Calculated properties

C2H9N4O4P (space group Cc, no. 9) by HSE06+D3 => unit cell dimension a 6.570 Å, unit cell dimension b 6.714 Å, c lattice constant 16.30 Å, theoretical density 1.710 g/cm3, average nearest-neighbor distance ⟨dNN⟩ 1.140 Å, conventional unit cell angle β 96.05 °; vs measured: a = 6.698, b = 6.834, c = 16.344 Å (single crystal, 293 K, single-crystal X-ray diffraction, on the paper's own axes)
Hg5S4Te (space group I-4, no. 82) by MACE-MPA-0 (machine-learned potential) => arithmetic mean of the Voigt and Reuss shear moduli 13.66 GPa, polycrystalline Young's modulus (Hill) 36.91 GPa, elastic constant C11 56.20 GPa, elastic constant C12 31.18 GPa, elastic constant C13 36.41 GPa, elastic constant C33 51.96 GPa
Au4AgCuAl2 (space group R-3m, no. 166) by AM05 => N(E) within ~0.2 eV of EF 0.252 states/eV per atom
Co5Te8 (space group C2/m, no. 12) by PBEsol+DMFT => maximum long-time d-shell magnetic moment in the paramagnetic phase 0.440 Bohr magnetons, largest equal-time local magnetic moment of any d shell 1.411 Bohr magnetons, mass enhancement m*/m 1.381
CrNiF6 (space group R-3), -3% biaxial strain in the (0001) plane, other dimensions held by hybrid DFT (HSE06) => theoretical VBM–CBM gap 2.65 eV
K2ScRuO6 (space group Fm-3m, no. 225) by PBEsol+DMFT => maximum long-time d-shell magnetic moment in the paramagnetic phase 0.349 Bohr magnetons, largest equal-time local magnetic moment of any d shell 1.732 Bohr magnetons, mass enhancement m*/m 1.185
Ba6AlBiSb (space group P-6, no. 174) by DFT (r2SCAN) => N(E) within ~0.2 eV of EF 0.917 states/eV per atom
BaFePtO6 (space group P-31c, no. 163), FM spin arrangement by DFT (r2SCAN) => N(E) within ~0.4 eV of EF 0.421 states/eV per atom, spin polarization near the Fermi level 45.48 %, maximum atom-resolved spin moment 2.371 Bohr magnetons